γ-cuprous iodide (space group No. 216) by HSE06 hybrid DFT => theoretical Eg 2.72 eV; vs lab value: band gap = 3.06 eV (sphalerite, 298 K)
Mg7Be5Si6O24 (space group No. 1) by r2SCAN meta-GGA => theoretical Eg 5.54 eV
Ir-Zn-Ga compound IrZnGa2 (space group No. 136) by HSE06 hybrid DFT (remark: without spin-orbit coupling) => theoretical Eg 0.00 eV
Ba2CuNSe (space group No. 123) by HSE06 hybrid DFT => theoretical Eg 0.47 eV
lithium metatantalate (LiTaO3) (space group No. 52) by HSE06 hybrid DFT => theoretical Eg 4.72 eV; vs lab value: LiTaO3 (R3c): band gap = 4.64 eV (optical absorption edge)
KBaCuO3 (space group Pbca) by r²SCAN+U => theoretical Eg 1.72 eV
magnesium telluride (MgTe) (space group No. 166) by HSE06 hybrid DFT => theoretical Eg 1.73 eV; vs lab value: MgTe (phase not stated): band gap = 3.6 eV
copper cadmium gallium selenide CuCd2GaSe4 (space group No. 121) by r2SCAN meta-GGA => theoretical Eg 0.54 eV
MgZnSe2 (space group Pmn21) by G0W0 with spin-orbit coupling => theoretical Eg 3.43 eV
tetragonal chromium monoboride by DFT (PBEsol) => theoretical Eg 0.00 eV; vs lab value: CrB (orthorhombic, Bf type, Cmcm): band gap = 0 eV (metallic, no gap)
Cs2CdBeAu2Te4 (space group No. 21) by r²SCANh => theoretical Eg 2.70 eV
NaCoPtO4 (space group P4122) by r2SCAN meta-GGA => theoretical Eg 1.76 eV
cadmium diarsenide (CdAs2) (space group No. 98) by DD-r²SCANH with spin-orbit coupling => theoretical Eg 0.98 eV; vs lab value: band gap = 1.0 eV (approximate value, crystalline)
CdZn2Se2Br2 (space group P-4m2) by HSE06 hybrid DFT => theoretical Eg 2.70 eV
gallium aluminum carbide GaAl2C (space group No. 156) by DFT (PBEsol) => theoretical Eg 0.00 eV
Zr-Zn-Ga-Al compound ZrZnGa4Al10 (space group No. 123) by r2SCAN meta-GGA => theoretical Eg 0.00 eV